| compound | space group | system | theory | result | experimental value |
|---|---|---|---|---|---|
| RbKO | F-43m | - | LAK | calculated Eg (direct) 2.411 eV | - |
| ordered W0.75Mo0.25SO | Pm, #6 | - | LDA | calculated Eg (direct) 0.901 eV | - |
| palmierite-type V2Sr3O8 | - | - | r²SCAN-L | calculated Eg (direct) 3.924 eV | band gap = 3.45 eV (powder, 295 K, UV-visible diffuse reflectance) |
| Fr6H2BrCl3 | Cm | -1.5% biaxial strain in the (100) plane | PBEsol | calculated Eg (direct) 2.606 eV | - |
| Mg2Ag2Sr3P4 | P-3m1, #164 | +2% equibiaxial strain in (10-10), other strain components zero | HSE06 | calculated Eg (direct) 1.059 eV; energy difference ΔE with respect to the unstrained lattice 7.615 meV/atom; average in-plane normal stress (+ tensile, − compressive) 2.491 GPa | - |
| Li2KSb | R-3m, #166 | - | PBEsol+D3 | calculated Eg (direct) 0.626 eV | - |
| GaIn2Na3O6 | P-31m, #162 | +2% [0001] uniaxial strain, lateral dimensions fixed | evGW0@r²SCAN | calculated Eg (direct) 4.144 eV | - |
| HgCaO2 | R-3m, #166 | under uniaxial strain of +3% in the [11-20] direction | PBEsol | calculated Eg (direct) 2.841 eV | - |
| Cs2SCl6 | Fm-3m, #225 | - | PBEsol | calculated Eg (direct) 2.472 eV | - |
| La4S2TeSeH4 | C2/m, #12 | (001) in-plane biaxial strain of +1.6% | TPSSh | calculated Eg (direct) 2.712 eV | - |
| SnHgK2Se4 | I-42m, #121 | (001) in-plane biaxial strain of +1.5% | HSE06 | calculated Eg (direct) 2.461 eV; energy difference ΔE with respect to the unstrained lattice 1.753 meV/atom; average in-plane normal stress (+ tensile, − compressive) 0.611 GPa | - |
| RuLaNaH6 | F-43m, #216 | [001]–[110] shear strain: +2.25% | HISS | calculated Eg (direct) 4.527 eV | - |
| Zn2BeMgO4 | P3m1, #156 | - | HSE06 | calculated Eg (direct) 3.601 eV | - |
| CsKLiBi | R3m | - | N12-SX | calculated Eg (direct) 0.212 eV | - |
| LuAcS3 | Cmcm, #63 | - | HSE06 | calculated Eg (direct) 2.272 eV | - |
| c-In2O3 | - | (111) in-plane biaxial strain of +1.5% | DD-r²SCANH | calculated Eg (direct) 3.369 eV | unstrained In2O3 (cubic, Ia-3): band gap = 2.8 eV |
| ordered Mg0.5Zn0.5Te | R3m, #160 | (0001) in-plane biaxial strain of +1.5% | LDA | calculated Eg (direct) 0.996 eV | - |
| zinc-blende GaSb | - | under an applied pressure of 3 GPa | PBEsol | calculated Eg (direct) 0.383 eV | GaSb (zincblende, F-43m) at ambient pressure: band gap = 0.67 eV (300 K) |
| AgNaF6 | R-3, #148 | - | HSE06 | calculated Eg (direct) 3.693 eV | - |
| ordered GeS0.2Se0.2Te0.6 | Cm, #8 | (001) in-plane biaxial strain of -1% | HISS+SOC | calculated Eg (direct) 1.224 eV; energy difference ΔE with respect to the unstrained lattice 0.904 meV/atom; average in-plane normal stress (+ tensile, − compressive) -0.546 GPa | - |
| K2YO6I | Fm-3m | +3% biaxial strain in the (001) plane | WC | calculated Eg (direct) 2.185 eV | - |
| SrAg2PbCl6 | R-3 | +1.5% uniaxial strain along [1-100], other dimensions held | PBEsol | calculated Eg (direct) 3.275 eV | - |
| InPS4 | I-4 | - | TM | calculated Eg (direct) 2.693 eV | band gap = 3.44 eV |
| mohite (SnCu2S3) | - | under uniaxial strain of +1% in the [001] direction | HISS | calculated Eg (direct) 1.395 eV; energy difference ΔE with respect to the unstrained lattice 0.533 meV/atom; tension-positive uniaxial stress 0.862 GPa | - |